Al$_{2}$Ga$_{2}$In$_{3}$P$_{7}$ (I-4m2, tetragonal) was studied in DFT-LDA (remark: doubtful: it includes the strain energy of another functional's geometry), where its ΔE$_{f}$ equals -0.36 eV atom⁻¹.
Rb2PdF2Br2 (Pmm2) was studied in DFT (PBEsol), where its bulk elastic modulus equals 15 GPa.
Within B1WC, AuKI$_{2}$ (C2/m, monoclinic) is found to have a volume of 41.5 Å3/atom.
TiPdNiAl (F-43m) was studied in DFT (PBEsol), where its volume equals 13.6 Å3/atom.
PbSe2 (I4/mcm) (+1.5% biaxial strain in the (001) plane) was studied in vdW-DF3-opt2, where its strain energy per atom equals 3.207 meV/atom and its direction-averaged in-plane stress σ$_{ip}$ (positive for tension) equals 1.299 GPa.
Within HSE06 hybrid DFT, Al$_{2}$Cu$_{2}$Ag$_{2}$ZrHf (P-4m2, tetragonal) is found to have a calculated band gap of 0.00 eV.
Within PBEsol+DMFT, InRuZr$_{2}$ (P4/mmm, tetragonal) (at 16 GPa) is found to have a largest long-lived d-shell local moment in the paramagnetic state of 0.067 μB, a largest instantaneous d-electron local moment of 1.482 μB and a m*/m$_{band}$ of 1.027.
Experimentally, Se (gray (trigonal), P3121) has a thermal conductivity of 4.52 W/(m K) (along c, 298 K). Experimentally, Se (gray, P3121) has a thermal conductivity of 1.31 W/(m K) (in the basal plane, 300 K). Within rVV10, Se (R-3, rhombohedral) (remark: doubtful) is found to have a κ$_{L}$ perpendicular to c at room temperature of 1.595 W/(m K) and a lattice thermal conductivity κ$_{L}$ along c at room temperature of 0.587 W/(m K).
Within DFT-LDA, Ga3Al2As5 (I-4m2) is found to have a volume of 22.3 Å3/atom.
When RhNaO2 (R-3m) is measured, the band gap is 1.8 eV (298 K, UV-vis diffuse reflectance). Within HSE06 hybrid DFT, RhNaO$_{2}$ (R3m, rhombohedral) is found to have a calculated band gap of 3.14 eV.
Within HSE06 hybrid DFT, WHfNa$_{2}$O$_{6}$ (R-3, rhombohedral) (remark: without LO-TO splitting) is found to have a highest Γ-point phonon frequency of 957 1/cm.
Within SevenNet-l3i5 (machine-learned potential), PtSnO$_{4}$ (I4$_{1}$md, tetragonal) is found to have a volume of 12.0 Å3/atom.
Within r2SCAN+D3(BJ), TaSnS3Te (P3m1) is found to have a volume of 22.6 Å3/atom.
Zn$_{2}$CuY$_{3}$ (P4/mmm, tetragonal) was studied in DFT (PBEsol), where its ΔE$_{f}$ equals -0.31 eV atom⁻¹.
Measurements on MoSe2 (2H, P63/mmc) find a highest zone-centre phonon of 353 cm⁻¹ (few layers, film, 2 layers, 300 K, confocal Raman). 3R-MoSe$_{2}$ (-2.4% uniaxial strain along [0001]) was studied in rev-vdW-DF2 (remark: without LO-TO splitting), where its highest Γ-point phonon frequency equals 341 1/cm.
GaNb$_{5}$ (P2/m, monoclinic) (-0.75% uniaxial strain along [100]) was studied in DFT (PBEsol) (remark: doubtful: it relaxed to a cell whose proportions differ from the given one's by over 8%; without LO-TO splitting), where its highest Γ-point phonon frequency equals 244 1/cm.